Computed values

Q: What does GGA-PBEsol give for YbB12 (0 0 1) (space group Fm-3m) (thickness t = 7.5 Å)?
A: The vacuum work function is 5.16 eV.
As measured, YbB12 (phase not stated) has a work function of 4.2 eV (compact sample, effective value at 1900 K, thermionic emission).

Task: estimate the r2SCAN meta-GGA result for CePdAl3 (1 0 0) (space group I4mm) (thickness t = 4.3 Å).
Answer: vacuum work function 4.21 eV

Q: What does GGA-PBEsol give for Nb4InC2Se (11-20) (space group P-6m2) (thickness t = 4.8 Å)?
A: The vacuum work function is 3.97 eV.

Q: What does DFT-LDA give for an isolated sheet of CuS2C2O6F6 (space group P-1) (1 layer thick) (remark: doubtful)?
A: The vacuum work function is 6.66 eV.

Q: What does DFT-LDA give for Ru4NiAl5 (1 0 1) (space group P4/mmm) (thickness t = 11.7 Å)?
A: The vacuum work function is 3.90 eV.

Q: What does r2SCAN meta-GGA give for the (101) surface of Y4ScAg5 (space group P4/mmm) (10.3 Å film)?
A: The vacuum work function is 3.49 eV.

Task: estimate the HSE06 hybrid DFT result for MnFe2Ni2 (1 1 0) (space group P4/mmm) (thickness t = 6.9 Å).
Answer: vacuum work function 4.17 eV

Task: estimate the HSE06 hybrid DFT result for RhGa3 (1 0 0) (space group P42/mnm) (thickness t = 12.9 Å).
Answer: vacuum work function 4.60 eV

Task: estimate the HSE06 hybrid DFT result for the (100) surface of LaNi2GeN (space group Cmcm) (7.3 Å film).
Answer: vacuum work function 3.60 eV

Task: estimate the r2SCAN meta-GGA result for MnRhCoSi (1 1 0) (space group F-43m) (thickness t = 8.1 Å).
Answer: vacuum work function 4.64 eV

Task: estimate the HSE06 hybrid DFT result for Fe5C2 (0 0 1) (space group C2/c) (thickness t = 9.7 Å) (remark: doubtful).
Answer: vacuum work function 4.17 eV

Task: estimate the GGA-PBEsol result for MnAl (1 0 1) (space group P4/mmm) (thickness t = 8.5 Å).
Answer: vacuum work function 4.71 eV

Task: estimate the HISS+SOC result for La2NiAgZn (0 1 0) (space group P21/m) (thickness t = 9.0 Å).
Answer: vacuum work function 3.15 eV

Task: estimate the GGA-PBEsol result for Fe3Co2Pt (10-10) (space group P-3m1) (thickness t = 10.5 Å).
Answer: vacuum work function 4.48 eV

Task: estimate the r2SCAN+D3(BJ)-ATM+SOC result for Pt2AuZn7 (11-20) (space group P3m1) (thickness t = 8.5 Å).
Answer: vacuum work function 4.63 eV

Q: What does SCAN+rVV10 give for a sheet of WSnS4 (space group C2/m) (1 layer)?
A: The vacuum work function is 6.08 eV.

Task: estimate the r2SCAN meta-GGA result for the (101) surface of BaRh2B2 (space group I4/mmm) (7.3 Å film).
Answer: vacuum work function 3.86 eV

Task: estimate the mBEEF result for Ti2CrIr (1 1 0) (space group Fm-3m) (thickness t = 8.6 Å).
Answer: vacuum work function 4.56 eV

Q: What does HSE06 hybrid DFT give for NbGa (0 0 1) (space group I41/amd) (thickness t = 19.7 Å)?
A: The vacuum work function is 4.03 eV.

Q: What does WC give for Sc2TiAs3 (1 1 0) (space group I4/mmm) (thickness t = 5.3 Å)?
A: The vacuum work function is 3.92 eV.

Q: What does r2SCAN meta-GGA give for CaPtGe (1 0 0) (space group Imm2) (thickness t = 4.3 Å) (remark: doubtful)?
A: The vacuum work function is 3.11 eV.

Task: estimate the GGA-PBEsol result for the (100) surface of MgPdGa (space group Pnma) (8.7 Å film).
Answer: vacuum work function 3.67 eV

Q: What does GGA-PBEsol give for the (110) surface of MoMn2Ga (space group P4/mmm) (4.2 Å film) (remark: doubtful)?
A: The vacuum work function is 4.82 eV.

Q: What does HSE06 hybrid DFT give for HfCo2P2 (10-11) (space group P-3m1) (thickness t = 13.9 Å)?
A: The vacuum work function is 4.51 eV.

Q: What does r2SCAN meta-GGA give for the (001) surface of V2Pt (space group Fmmm) (17.6 Å film)?
A: The vacuum work function is 4.83 eV.

Q: What does GGA-PBEsol give for the (11-20) surface of Au2SbTe (space group R-3m) (4.0 Å film)?
A: The vacuum work function is 4.68 eV.

Q: What does GGA-PBEsol give for a slab cut parallel to the (001) plane of CaPd2Sn (thickness ≈ 11 Å, indices referred to the ordered cell, Sr substituted for the outermost Ca)?
A: The vacuum work function is 2.45 eV.

Task: estimate the GGA-PBEsol result for tetragonal FeSi2 (0 0 1) (thickness t = 10.2 Å).
Answer: vacuum work function 5.51 eV
As measured, FeSi2 (Cmce) has a work function of 4.7 eV (film, ultraviolet photoelectron spectroscopy).

Task: estimate the r2SCAN meta-GGA result for the (100) surface of TaAl (space group I41/amd) (9.8 Å film).
Answer: vacuum work function 4.51 eV

Q: What does vdW-DF3-opt2 give for Y3C2 (11-20) (space group R-3m) (thickness t = 9.0 Å)?
A: The vacuum work function is 2.97 eV.

Q: What does r2SCAN+SOC give for Pu2Pt2In (1 0 0) (space group P4/mbm) (thickness t = 3.8 Å) (remark: not the ground state)?
A: The vacuum work function is 2.75 eV.

Task: estimate the r2SCAN+SOC result for Nb2S (1 0 0) (space group C2/m) (thickness t = 13.6 Å).
Answer: vacuum work function 3.96 eV